Calculated properties

SrYScTe4 [No. 62]
functional: HSE06
theoretical least direct gap: 1.29 eV

Nd3Rh3Si [No. 12]
functional: PBEsol with the coupling to phonons
Sommerfeld coefficient γ: 14.18 mJ/(mol K²)

Sr2La2O5 [No. 64], temperature: 300, carriers: electrons, doping: 19
functional: r2SCAN's bands with HSE06's correction to the gap (with spin-orbit coupling)
theoretical band gap with spin-orbit coupling: 4.92 eV

Al2Si2O7 [No. 15], gap: G0W0, wavelength: 308, thickness: 500
functional: r2SCAN with independent particles and G0W0's gap, at long wavelengths
long-wave refractive index by independent particles: 1.56
long-wave birefringence by independent particles: 0.013
experiment: Al2Si2O7 (high-pressure phase): refractive index 1.757 (at 589 nm, mean index, synthesised above about 100 kbar, possible OH content)

(210)-oriented Ba3In surface [No. 62]
functional: r2SCAN
surface energy: 0.4 J/m2

ordered Ga0.5Al0.5N [No. 156]
functional: DD-RSH-CAM with spin-orbit coupling
theoretical band gap: 4.9 eV

Hf5Al2C3 [R-3m]
functional: PBEsol
volume: 16 Å³/atom

AlPSe2S2 [No. 16]
functional: the Bethe-Salpeter equation for an X-ray absorption spectrum (on r2SCAN's bands)
cross-section at the first peak of the S K edge by the Bethe-Salpeter equation: 0.29 Mb

Mg2Ti3O8 [No. 186]
functional: r2SCAN+U
density: 3.74 g/cm³
energy above competing phases: 46 meV/atom

Mg2HgS3 [No. 43]
functional: evGW0
theoretical band gap: 3.5 eV

La2TiO5 [Pnma]
functional: Boltzmann equation in r2SCAN
share of the lattice thermal conductivity that is tunnelling between modes at 300 K by the Boltzmann equation in r2SCAN: 20.32 %
ratio of the best direction's lattice thermal conductivity to the worst's at 300 K by the Boltzmann equation in r2SCAN: 2.28
lattice thermal conductivity in its worst direction at 300 K by the Boltzmann equation in r2SCAN: 1.91 W/(m K)
mean width of the phonons, as a share of their frequency, at 300 K by the Boltzmann equation in r2SCAN: 4.48 %
mean lattice thermal conductivity in r2SCAN at 300 K: 2.78 W/(m K)

Al2Se5 [No. 12]
functional: r2SCAN with independent particles and HSE06's gap, at long wavelengths
long-wave birefringence by independent particles: 0.993
long-wave refractive index by independent particles: 2.96

LiHfON [I41md], temperature: 300, grain: 20
functional: r2SCAN
lattice thermal conductivity along c at 300 K by the Boltzmann equation in r2SCAN: 9.48 W/(m K)

NaLiZn3O4 [No. 8]
functional: r2SCAN
theoretical least direct gap: 1.94 eV

Sr3ZnON2 [No. 123]
functional: HSE06
theoretical band gap: 1.9 eV

Ba5Bi2O2 [No. 46]
functional: r2SCAN+rVV10
net moment: 0.0 μB/atom

La2Bi2O7 [No. 227]
functional: r2SCAN
width of the clear window above the lowest plasmon: 1.41 eV
width of the hyperbolic range of photon energy: 0.00 eV
chroma C*: 13
lightness L*: 52
redness a*: -12
yellowness b*: 5

Nd2MgNi2 [No. 127]
functional: r2SCAN
density: 6.59 g/cm³
energy above competing phases: 13 meV/atom
states at Fermi level: 0.69 per eV per atom

Mn2FeSbO6 [P21/c]
functional: r2SCAN+U
net moment: 0.0 μB/atom
experiment: Mn2FeSbO6 (ilmenite-type, Fe/Sb disordered, R-3): saturation moment per atom 0.435 μB (ceramic, 10 K, SQUID magnetometry)

Sr2Ag3In [No. 8]
functional: revTPSS
density: 6.58 g/cm³
states at Fermi level: 0.64 per eV per atom

Ti5Te4 [No. 87], gap: HSE06, wavelength: 193, period: 100, width: 30, height: 150
functional: PBEsol, with independent particles
film's refractive index n at 193 nm: 1.94
film's extinction coefficient k at 193 nm: 2.19

V4AlSn [No. 65]
functional: r2SCAN
largest atomic moment: 1.40 μB
magnetisation: 0.00 T
size of the spin polarisation at Fermi level: 0.00 %
lead of parallel spins over the best other order: -31 meV per magnetic atom

Ba3Zn4 [Cmcm]
functional: r2SCAN, harmonic
highest phonon at Γ without the LO shift by r2SCAN: 178 cm⁻¹
most imaginary phonon (negative, or 0 if there is none) by r2SCAN: -29 cm⁻¹
lowest optical phonon at Γ (negative if imaginary) by r2SCAN: -12 cm⁻¹
top of the phonon spectrum by r2SCAN: 179 cm⁻¹
lowest phonon among the waves that double the cell (negative if imaginary) by r2SCAN: -19 cm⁻¹

La3SiN [No. 62]
functional: PBEsol
net moment: 0.0 μB/atom